crystal & space group & case & theory & remark & result & experiment \\
\hline
trigonal InAlPAs & P3m1 & - & r²SCAN+D3(BJ) & - & calculated energy band gap 1.75 eV & - \\
monoclinic Ge₂SeTe & P2₁/m & nanosheet, 1-layer & DFT (PBEsol) & - & calculated energy band gap 1.07 eV & - \\
hexagonal Ta₂NbN₃(10-10) surface & P-62m & 18.0 Å slab & optB88-vdW & - & DOS within ~0.2 eV of EF 0.317 states/eV per atom & - \\
cubic ZnGeFe₄O₈ & F-43m & - & rSCAN & doubtful: it includes the strain energy of another functional's geometry & mixing energy relative to GeFe₂O₄ and ZnFe₂O₄ in the Fd-3m structure -16.05 meV atom⁻¹ & - \\
Sb4Te3S3 & - & sheet & DFT-LDA & - & E_vac − E_CBM 4.61 eV & - \\
monoclinic Ge₄Si & C2/m & neutral vacancy on the germanium sublattice (site 2 of 4), 30-atom cell, Ge-rich growth conditions & DFT-LDA & doubtful: it includes the strain energy of another functional's geometry & formation energy E_f 2.68 eV & - \\
Cs3NbO8 & I-42m & neutral Cs vacancy (12-fold site), 48-atom cell & DFT (PBEsol) & - & total magnetic moment per cell 1 μ_B; largest local spin magnetic moment μ_spin 0.068 μ_B & - \\
ZB InP(1 1 0) surface & - & 8.4 Å slab & HSE06@PBE & - & E_vac − E_CBM 3.78 eV & electron affinity = 4.4 eV ((110) face, derived from the photoelectric threshold) \\
zinc-blende GaN & F-43m & (110) surface, 4.8 Å film & PBE0@PBE & - & calculated minimum direct band gap 3.357 eV & bulk GaN (F-43m): band gap = 3.28 eV \\
trigonal Pb₃Se₂Te & P-3m1 & gallium at the lead position (next to 3 Se and 3 Te), -1.5% (0001) biaxial strain ({111} of the parent cubic lattice), 8.33% Ga-doped & DFT (PBEsol) & - & cell parameter a 4.324 Å; unit-cell parameter c 10.80 Å; average bond length at the dopant site (6 nearest neighbors) 2.990 Å; lattice volume change on a per-atom basis -1.407 % & - \\
orthorhombic Nb₂WMoSe₈ & Pmm2 & - & PBE+D3(BJ) & - & DOS within ~0.4 eV of EF 0.478 states/eV per atom & - \\
orthorhombic Ta₂VC₃(0 0 1) surface & Immm & 18.5 Å slab & DFT (PBEsol) & - & DOS within ~0.2 eV of EF 0.517 states/eV per atom & - \\
orthorhombic MgGeN2 & Pna21 & (100) surface, 8.2 Å film & AM05 & - & calculated minimum direct band gap 1.476 eV & MgGeN2 (Pna21): band gap = 4.28 eV (film, optical transmittance) \\
In2Ga2SSe3 & Cm & - & r²SCAN+D3(BJ) & - & harmonic mean of the directional hole effective masses 0.284 m₀ & - \\
YRu2Si2 & I4/mmm & - & PET-OMat-S (machine-learned potential) & - & cell volume per atom 16.7 A^3/atom & - \\
Ag4SSe & Amm2 & Sb substituting for S, 1 in 4 & PBE+D3(BJ) & - & calculated largest eigenvalue gap in the neighborhood of the Fermi level 0.284 eV; calculated HOMO-LUMO energy gap ΔEHL 0.000 eV & - \\